We ran HSE06+D3(BJ) on antimony sulfide (Sb2S3) [P2_1/c] and found that its calculated band gap is 2.29 eV. In the lab, Sb2S3 (orthorhombic stibnite, Pnma) shows a band gap of 1.7 eV (single crystal, optical absorption).
We ran DFT (r2SCAN) on ordered Sn0.125Si0.875 [Amm2] and found that its shear modulus (Hill average) is 60.00 GPa, its Young's modulus (Hill average) is 146.2 GPa, its Poisson's ratio (Hill average) is 0.218, its Vickers hardness (empirical estimate) is 9.061 GPa and its longitudinal speed of sound in a polycrystal is 7.434 km/s.